First-principles data

Crystal & Space group & System & lab value & Method & Remark & Result \\
\hline
rhombohedral Sb2Te3 & R-3m & Y substituting for Sb, 1 in 14 & undoped Sb2Te3 (tetradymite, R-3m): band gap = 0.3 eV (298 K) & r²SCAN+D3(BJ) & - & computed widest gap near the Fermi level 0.623 eV; computed gap between filled and empty levels 0.623 eV \\
Li2CoGeS4 & Pc & Te substituting for S (site 1 of 4), 1 in 16 & - & r²SCAN50 & - & computed widest gap near the Fermi level 5.482 eV; computed gap between filled and empty levels 5.482 eV; net spin moment of the cell 12 μB; largest spin moment on one atom 2.754 μB \\
rhombohedral PbSnS$_2$ & R3m & point defect Sb$_{S}$ (6-fold site), 1 in 14 & undoped PbSnS2 (Pnma): optical gap = 1.05 eV & r²SCAN+rVV10 & - & computed widest gap near the Fermi level 0.337 eV; computed gap between filled and empty levels 0.000 eV \\
rhombohedral NaAg$_2$BiBr$_6$ & R3 & neutral point defect H$_{i}$, 30-atom cell & - & DFT-LDA & - & computed widest gap near the Fermi level 1.845 eV; computed gap between filled and empty levels 0.000 eV \\
wurtzite beryllium oxide & - & - & band gap = 10.6 eV & HSE & - & computed widest gap near the Fermi level 9.625 eV; computed gap between filled and empty levels 9.625 eV \\
orthorhombic CaV$_2$O$_5$ & Pmmn & point defect Ir$_{V}$, 1 in 8 & - & DD-RSH-CAM & doubtful: the run may have ended in a false, metastable or unconverged electronic or spin state & computed widest gap near the Fermi level 1.811 eV; computed gap between filled and empty levels 1.811 eV; largest spin moment on one atom 0.847 μB \\
orthorhombic ordered Sn$_{0.1}$Ge$_{0.3}$Si$_{0.6}$ & Imm2 & - & - & HSE & - & computed widest gap near the Fermi level 0.610 eV; computed gap between filled and empty levels 0.610 eV \\
tetragonal Rb$_2$AsOF$_5$ & I4mm & neutral point defect Vac$_{O}$, 36-atom cell & - & HSE & - & computed widest gap near the Fermi level 5.085 eV; computed gap between filled and empty levels 5.085 eV \\
TlSe-type In$_{0.5}$Ga$_{0.5}$Te & - & - & - & HSE & - & computed widest gap near the Fermi level 0.234 eV; computed gap between filled and empty levels 0.234 eV \\
trigonal ordered Sc$_{0.25}$In$_{0.25}$Al$_{0.5}$N & P3m1 & - & - & HSE & - & computed widest gap near the Fermi level 2.200 eV; computed gap between filled and empty levels 2.200 eV \\
trigonal Th$_2$NAsO & P3m1 & point defect C$_{N}$, 1 in 6 & - & DD-RSH-CAM & - & computed widest gap near the Fermi level 0.715 eV; computed gap between filled and empty levels 0.535 eV; net spin moment of the cell 1 μB; largest spin moment on one atom 0.325 μB \\
rhombohedral InGa$_2$Al$_4$N$_7$ & R3m & - & - & r²SCAN+D3(BJ)-ATM & - & computed widest gap near the Fermi level 1.774 eV; computed gap between filled and empty levels 1.774 eV \\
tetragonal AgCu$_2$BiF$_8$ & I422 & neutral point defect Ag$_{i}$, 24-atom cell & - & GGA-PBEsol & - & computed widest gap near the Fermi level 1.450 eV; computed gap between filled and empty levels 0.000 eV \\
SiP & P-3m1 & neutral Si interstitial, 36-atom cell & undoped SiP (Cmc21): band gap = 1.71 eV & rVV10 & - & computed widest gap near the Fermi level 0.385 eV; computed gap between filled and empty levels 0.000 eV \\
rhombohedral ordered Sc$_{0.2}$In$_{0.6}$Ga$_{0.2}$N & R3m & point defect Al$_{In}$ (site 1 of 3), 1 in 9 & - & AM05 & - & computed widest gap near the Fermi level 0.641 eV; computed gap between filled and empty levels 0.641 eV \\
ordered W$_{0.5}$Mo$_{0.5}$S$_{1.5}$Se$_{0.5}$ & - & point defect Br$_{Se}$ in a sheet, 1 in 6 & - & GGA-PBEsol & - & computed widest gap near the Fermi level 1.434 eV; computed gap between filled and empty levels 0.000 eV \\